Rb2U3O8(TeO3)2 (P-1): theory against experiment

Volume: expt.: 17.52 Å³/atom (diffraction) | calculated: r²SCAN+rVV10 17.36 Å³/atom; r²SCAN 18.11 Å³/atom